GeSeTe (Pmm2), isolated sheet, 1 layer; r²SCAN+D3(BJ); cleavage energy E_cl 0.4 J/m^2
Au3Cu (Pmmn), Ag_{Au} center (site 2 of 2), 1 in 24; HSE06 (remark: doubtful: it includes the strain energy of another functional's geometry); energy of substitution 0.0 eV
La5AgIn4 (P4/mmm); v2-sregTM; N(E) within ~0.2 eV of E_F 0.832 states/eV per atom
Ba2LaRuO6 (P-1); PBE0 (remark: not the ground state); maximum site-projected spin moment 2.199 Bohr magnetons [experiment: ordered moment 1.96 μB (powder, for Ru, neutron diffraction)]
Zr6AlAs2 (P-62m); LDA; calculated VBM–CBM gap 0.0 eV
Hf2Si (P-62m); r²SCAN+SOC; N(E) within ~0.2 eV of E_F 0.390 states/eV per atom
NbW2MoCo8 (P3m1); r2SCAN (remark: doubtful: a missing or small moment may come from starting with too little spin, or none); N(E) within ~0.4 eV of E_F 1.406 states/eV per atom
Hf3Co2Zn3 (P31m), neutral N interstitial, 24-atom cell; r2SCAN; displacement d_max of the most displaced host atom 0.392 Å
Zr2CoGa(010) surface (P21/m), 11.3 Å film; r2SCAN; WF 3.9 eV
CuAsSe2 (Pnma), isolated sheet, 1 layer; r²SCAN+D3(BJ) (remark: doubtful: the gap is so narrow that the bands may be crossed or inverted); calculated direct gap E_g,dir 0.041 eV
Ta (P63/mmc), Zr_{Ta} center (16-fold site), 1 in 36; rev-vdW-DF2; N(E) within ~0.4 eV of E_F 0.828 states/eV per atom
rock-salt ThC(001) surface, 10.6 Å film; HSE06 (remark: doubtful: it includes the strain energy of another functional's geometry); surface energy per unit area 0.9 J/m^2